First-principles data

PET-OMat-S (machine-learned potential) predicts that rhombohedral Ta5V2 [R-3m, rhombohedral] has a shear modulus (Hill average) of 31.28 GPa, a Young's modulus (Hill average) of 88.71 GPa, an elastic constant C11 of 222.4 GPa, an elastic constant C12 of 156.8 GPa, an elastic constant C13 of 161.7 GPa and an elastic constant C33 of 213.1 GPa.

DFT (PBEsol) gives orthorhombic FeCoSi [Pnma, orthorhombic] (under an applied pressure of 2.5 GPa) (remark: doubtful: the cells may be in different spin or electronic states, so their differences needn't come from the stated change) a change in volume of -2.342 %.

RPA@r2SCAN predicts that orthorhombic Cr3Au [Cmmm, orthorhombic] (remark: not the ground state; doubtful) has a formation energy of 0.26 eV/atom.

DFT (PBEsol) gives SrCaNI [P-6m2] a volume of 24.1 Å³/atom.

rVV10 predicts that orthorhombic C2Cl2FNS [P2_12_12_1, orthorhombic] (biaxially strained by +3.6% in the (001) plane, cell otherwise fixed) has an electron effective mass of 2.80 m_e.

TASK predicts that CaAsP2 [P-1] (remark: doubtful) has an electron effective mass of 0.31 m_e.

HSE06+D3 predicts that trigonal MgAl2SnO6 [P-3m1, trigonal] has an onset of strong absorption (10 per μm) of 6.314 eV, a reflectance at 589 nm of 6.840 %, a refractive index at 589 nm of 1.708, an extinction coefficient at 589 nm of 0.008, a refractive index at 193 nm of 1.926 and an extinction coefficient at 193 nm of 0.174.

DFT (PBEsol) gives trigonal Mn6N [P-31m, trigonal] a volume of 9.7 Å³/atom.

DFT (r2SCAN) predicts that tetragonal Sr2PdLi [P4/mmm, tetragonal] has a density of 3.860 g/cm³, a mean distance to the nearest neighbour of 3.344 Å, a lattice constant a of 3.840 Å, a lattice constant c of 8.418 Å and a mean distance from the Li site to its 14 nearest neighbours of 3.783 Å.

r2SCAN-L gives ilmenite-type CuVO3 [R-3] (+4.5% uniaxial strain along [0001]) a calculated smallest direct gap of 0.746 eV.

PET-OMAD-S+D3(BJ) (machine-learned potential) gives hexagonal CdZnSSe [P6_3mc, hexagonal] (+1% (10-10) biaxial strain) a volume of 23.0 Å³/atom.

DFT (r2SCAN) gives FeCo2Ni2Pt [Amm2] (Amm2 order with 50% unlike pairs) a density of 11.40 g/cm³, a mean distance to the nearest neighbour of 2.492 Å, a lattice constant a of 7.230 Å, a lattice constant b of 3.624 Å and a lattice constant c of 10.81 Å.

r2SCAN0 gives CuAgC8N6 [Cm] a calculated band gap of 5.07 eV.

hybrid DFT (HSE06) gives tetragonal Mg2SnSiN4 [I-4, tetragonal] (biaxially strained by -4.5% in the (001) plane, cell otherwise fixed) a calculated band gap of 4.07 eV.

HLE17 gives AuCu I (-1.5% (100) biaxial strain) a density of states within about 0.2 eV of the Fermi level of 0.255 states/eV per atom and a mean Fermi velocity of 13.47 10⁵ m/s.

PET-OMat-S (machine-learned potential) predicts that tetragonal PrFe2C2 [I4/mmm, tetragonal] has a formation energy of -0.24 eV/atom.

DFT (PBEsol) gives tetragonal Ti4CoCu8Al3 [P4/mmm, tetragonal] a volume of 13.1 Å³/atom.

r2SCAN+SOC predicts that triclinic MnC18N5H16O4 [P-1, triclinic] (+4.5% uniaxial strain parallel to [001]) has a magnetic moment of 0.09 μB/atom.

PBEsol+DMFT gives tetragonal MoCo2Pt [P4/mmm, tetragonal] a calculated band gap of 0.00 eV.

DFT-LDA predicts that tetragonal BaCrS2 [P4/nmm, tetragonal] (parallel spin configuration) has a magnetic moment of 0.97 μB/atom.

WC predicts that VRu3 [I4/mmm] has a calculated band gap of 0.00 eV.

DFT (r2SCAN) gives PbHgSe2 [P4/mmm] a volume of 26.6 Å³/atom.

DFT (PBEsol) predicts that rhombohedral Ba2BiTaO6 (-1.6% uniaxial strain parallel to [11-20]) (remark: doubtful: the cells may differ in a second way, such as a distortion that only some of them made, so their differences needn't come from the stated change) has a calculated smallest direct gap of 2.408 eV. In experiments on Ba2BiTaO6 (R-3), the band gap is 3.2 eV (film, 40 nm, optical absorption).

DFT-LDA predicts that trigonal NaLiZnO2 [P3m1, trigonal] (-2.4% uniaxial strain parallel to [0001]) has a hole mass (harmonic mean over directions) of 1.034 m_e, an energy relative to the unstrained cell of 2.486 meV/atom and a uniaxial stress, positive in tension of -2.786 GPa.